Task: estimate the GFN1-xTB (tight binding) result for ordered InP0.8Sb0.2 (Cm, #8).
Answer: volume per atom 27.8 Å3/atom

Q: What does MS-PBEl give for C49 zirconium disilicide (P = 9 GPa)?
A: The volume per atom is 15.7 Å3/atom.
As measured, ZrSi2 (Cmcm) at ambient pressure has a volume of 16.79 Å³/atom (diffraction).

Task: estimate the DFT-LDA result for Sn2Si3Ge3 (Pm) (+1% uniaxial strain along [001]).
Answer: volume per atom 24.2 Å3/atom

Q: What does HSE06 hybrid DFT give for Zn2AgZr (F-43m, #216)?
A: The volume per atom is 17.1 Å3/atom.

Q: What does HISS give for Ru2Sc3Si (P4/mmm, #123)?
A: The volume per atom is 16.5 Å3/atom.

Task: estimate the DFT (PBEsol) result for SrSi2-type barium disilicide.
Answer: volume per atom 24.6 Å3/atom
As measured, BaSi2 (P-3m1) has a volume of 25.20 Å³/atom (diffraction).

Task: estimate the SCAN+rVV10 result for TiHfN2O (I4mm, #107).
Answer: volume per atom 15.5 Å3/atom

Q: What does WC give for Na2KP (Pmmn, #59) (under biaxial strain of +0.75% in the (001) plane)?
A: The volume per atom is 28.0 Å3/atom.

Task: estimate the DFT (PBEsol) result for TiCo2Ni (Cmmm).
Answer: volume per atom 11.2 Å3/atom

Task: estimate the DFT (PBEsol) result for indium(III) sulfide (In2S3) (C2/m, #12) (under biaxial strain of +1% in the (001) plane).
Answer: volume per atom 23.1 Å3/atom
In experiments on unstrained In2S3 (R-3c), the volume is 21.83 Å³/atom (diffraction).

Task: estimate the rigid-ion Morse (force field) result for Sn2Ba3O7 (Cmmm, #65).
Answer: volume per atom 15.0 Å3/atom

Task: estimate the DFT-LDA result for CsKTe (F-43m).
Answer: volume per atom 48.1 Å3/atom